DFT results

ordered Mg0.25Zn0.75O [No. 25], uniaxial strain ε = +0.8% along [100] by DFT-PBE → a-axis length 3.299 Å, unit-cell edge length b 6.536 Å, unit-cell edge length c 4.569 Å, calculated density 4.794 g/cc, mean NN distance 1.994 Å, shortest Zn–X distance (X in the first shell) 1.997 Å
InGaAsP [Cm] by HSE03 → computed E_gap 0.80 eV
CSi3 [P3m1] by GFN1-xTB (tight binding) → atomic volume 16.3 Å³ per atom
Heusler MnPt2Al, same cell size and shape as MnAu2Al by DFT-PBEsol → mean NN distance 2.734 Å, Pt-site bond length averaged over the 8 nearest neighbours 2.734 Å
Y3BiO4Se2 [No. 38], under biaxial strain of +1% in the (010) plane, other dimensions fixed by r2SCAN+rVV10 (remark: doubtful: the k-points may have missed a band edge, or a crossing of bands) → reciprocal of the direction-averaged inverse hole effective mass 0.732 mₑ
NaYZr2O6 [Amm2], started as Amm2 by HSE06@PBE → computed Eg^dir 5.390 eV
MnFeSn4 [No. 97] by DFT-r2SCAN (remark: doubtful) → atomic volume 20.1 Å³ per atom
CsCu2I3 [Cmcm] by PBEsol+D3(BJ) → effective mass of electrons 0.27 mₑ
TiSiC2 [No. 186] by DFT-PBE → calculated density 3.510 g/cc, mean NN distance 1.940 Å
ordered Ta0.5Nb0.5W [No. 10] by DFT-PBE → average DOS within approximately ±0.2 eV of the Fermi level 0.680 states/eV per atom
lanthanum lutetium oxide [No. 167], pressurized to 8 GPa by DFT-PBEsol → volume change -5.026 %
TlLiI2 [P4/mmm] by DFT (LDA) → reciprocal of the direction-averaged inverse hole effective mass 0.462 mₑ
Sc2CaSnO6 [No. 146] by DFT-PBE (remark: doubtful) → reciprocal of the direction-averaged inverse hole effective mass 2.983 mₑ
bismuth vanadate [No. 125] by DFT-HSE06 → computed E_gap 2.31 eV
ZrRuSiN [No. 160] by PET-OMat-S (machine-learned potential) (remark: doubtful: it relaxed to a cell whose proportions differ from the given one's by over 8%) → lowest ω_opt(Γ) (< 0 if imaginary) 94.44 cm-1
Sn3S2Se [C2/m], +2% uniaxial strain along [001] by rev-vdW-DF2 → ΔE vs. the undeformed cell 1.758 meV/atom, axial stress under uniaxial loading (tensile positive) 1.155 GPa
In3P2As [No. 44] by DFT (LDA) (remark: doubtful: the gap is so narrow that the bands may be inverted) → effective mass of electrons 0.02 mₑ
Ag2GeS3 [Cc] by DFT-PBE → atomic volume 22.9 Å³ per atom; vs lab value: Ag2GeS3 (Cmc21): volume = 22.06 Å³/atom (diffraction)
ordered PbSn4Se2.5Te2.5 [No. 8], -2.4% isotropic strain within the (001) plane by DFT-PBEsol → atomic volume 28.3 Å³ per atom
Hf2TiMoN4 [No. 99] by PET-OMAD-S (machine-learned potential) → lowest ω_opt(Γ) (< 0 if imaginary) -56.24 cm-1
AlWCN [No. 156] by PET-OMAD-S (machine-learned potential) → lowest ω_opt(Γ) (< 0 if imaginary) 109.7 cm-1
Al7PAs6 [No. 146] by GFN1-xTB (tight binding) → Voigt–Reuss–Hill shear modulus 29.27 GPa, E_Hill 76.81 GPa, C11 114.0 GPa, C12 48.79 GPa, C13 41.39 GPa, C33 121.5 GPa
PbTiN2 [No. 156] by PET-MAD-S 1.6+D3(BJ) (machine-learned potential) → atomic volume 16.7 Å³ per atom
HfSn3S8 [No. 12], +1.5% isotropic strain within the (100) plane by r2SCAN+D3(BJ) → computed E_gap 0.77 eV
Pb2SnNbO6 [No. 123] by DFT-PBEsol → average DOS within approximately ±0.2 eV of the Fermi level 0.352 states/eV per atom
rhombohedral indium oxide by DFT-PBEsol (remark: doubtful: it includes the strain energy of another functional's geometry) → energy per atom referenced to the Ia-3 structure 24.69 meV/atom
CoPtSi4 [No. 166] by DFT-PBE → average DOS within approximately ±0.4 eV of the Fermi level 0.230 states/eV per atom
W3Zr2N5 [No. 166] by DFT-PBE → atomic volume 11.0 Å³ per atom
GdFe10Si2 [No. 71] by PBE+U → maximum spin magnetic moment on a single atom 7.040 μ_B
Sb2SeTe2, isolated sheet by HSE06@PBE → computed Eg^dir 1.206 eV
LaNbN2Br2 [No. 25] by PET-OMat-S (machine-learned potential) (remark: doubtful: it includes the strain energy of another functional's geometry) → E_f -1.32 eV/atom
SnSiO4 [I41/amd] by DFT-PBEsol → effective mass of electrons 0.27 mₑ